Simulation summary

r²SCAN+D3(BJ) run on MgZn5Se6 (P3m1) finished: calculated smallest valence-to-conduction band gap at the same k-point = 2.012 eV
r²SCAN+D3(BJ)-ATM run on β-ZnMoO4, uniaxial strain ε = +1.5% along [001] finished: cell volume per atom = 11 Å^3/atom [measured: unstrained ZnMoO4 (P-1): volume 14.27 Å³/atom (diffraction)]
GGA-PBEsol run on Nb-Ta-W-Mo compound NbTaW2Mo4 (P4/mmm, No. 123) finished: formation energy from the elements = -0.1 eV per atom
HSE run on Zr2TiGeO8 (Imm2, No. 44) finished: a-axis length = 6.608 Å, b = 6.628 Å, c-axis lattice parameter = 6.183 Å, density = 5.285 g/cm^3, average nearest-neighbor distance = 1.934 Å
HSE run on NbTi5C6 (P-3m1), +3% uniaxial strain along [0001] finished: mean density of states in a window of roughly ±0.4 eV centred on EF = 0.162 states/eV per atom, strain-induced change in total energy = 14.70 meV per atom, applied uniaxial stress (σ > 0 for tension) = 15.15 GPa
HSE run on HfTi2Zn3 (P-3m1) finished: mean density of states in a window of roughly ±0.2 eV centred on EF = 0.247 states/eV per atom
HSEsol run on Pt-In compound Pt2In (P-1, No. 2) finished: calculated bandgap energy = 0.0 eV
GGA-PBEsol run on cesium lanthanum indium iodide (CsLaIn2I6) (R3, No. 146), +0.8% (0001) biaxial strain finished: softest optical mode frequency at q = 0 (negative if unstable) = 20.90 cm⁻¹, mean electronic dielectric constant ε∞ = 4.665, long-wavelength index of refraction (isotropic average) = 2.160